Calculated properties

## tetragonal NaBiS₂ (sodium bismuth sulfide) [P4/mmm], pressure: 4 GPa
r2SCAN+D3(BJ) results
volume: 21.2 A^3/atom

## orthorhombic Au₂O₃ (auric oxide) [Fdd2], pressure: 4 GPa
GGA-PBEsol results
volume: 12.6 A^3/atom
experimental value: Au2O3 (Fdd2) at ambient pressure: volume 12.95 Å³/atom (diffraction)

## monoclinic Hf₃TiN₄ [C2/m], under biaxial strain of +1.5% in the (010) plane
PET-OMat-S (machine-learned potential) results
volume: 11.4 A^3/atom

## monoclinic Au₄Pb₂P₃Sb [Cm], uniaxial strain ε = -1% along [100]
PET-MAD-S 1.6 (machine-learned potential) results
volume: 23.4 A^3/atom

## Pr2CuO4 [I4/mmm], -2% uniaxial strain along [100]
CHGNet 0.3.0 (machine-learned potential) results
volume: 14.2 A^3/atom
experimental value: unstrained Pr2CuO4 (I4/mmm): volume 13.69 Å³/atom (diffraction)

## cubic Nb (niobium) [Im3̄m]
LDA results
volume: 17.0 A^3/atom
experimental value: volume 18.56 Å³/atom (diffraction)

## Au2AlPbO4 [P-6m2], +1% biaxial strain in the (0001) plane
GGA-PBE results
volume: 14.4 A^3/atom

## D022 VPt₃ [I4/mmm], uniaxial strain ε = -2% along [110]
PET-OMat-S (machine-learned potential) results
volume: 14.8 A^3/atom
experimental value: unstrained VPt3 (I4/mmm): volume 14.36 Å³/atom (diffraction)

## monoclinic lanthanum tantalate
LDA results
volume: 13.1 A^3/atom
experimental value: volume 13.59 Å³/atom (diffraction)

## cubic Ag (silver) [Fm3̄m], pressure: 6 GPa
SCC-DFTB (tight binding) results
volume: 18.3 A^3/atom
experimental value: Ag (Fm-3m) at ambient pressure: volume 16.87 Å³/atom (diffraction)

## trigonal Ga₂PAs [P3m1], pressure: 3 GPa
r²SCAN results
volume: 21.0 A^3/atom

## cubic W (tungsten) [Im3̄m]
SCAN results
volume: 15.5 A^3/atom
experimental value: volume 15.85 Å³/atom (298 K, diffraction)

## Heusler MnNi₂Al
SevenNet-0 (machine-learned potential) results
volume: 12.1 A^3/atom

## CuGa5Se8 [P-42m], -1.2% uniaxial strain along [110]
GGA-PBEsol results
volume: 23.3 A^3/atom

## fluorite magnesium fluoride [Fm3̄m]
r²SCAN results
volume: 9.9 A^3/atom
experimental value: MgF2 (P42/mnm): volume 10.73 Å³/atom (diffraction)

## cubic SnSi₇ [P4̄3m], uniaxial strain ε = +1.5% along [110]
PET-OMat-S (machine-learned potential) results
volume: 22.2 A^3/atom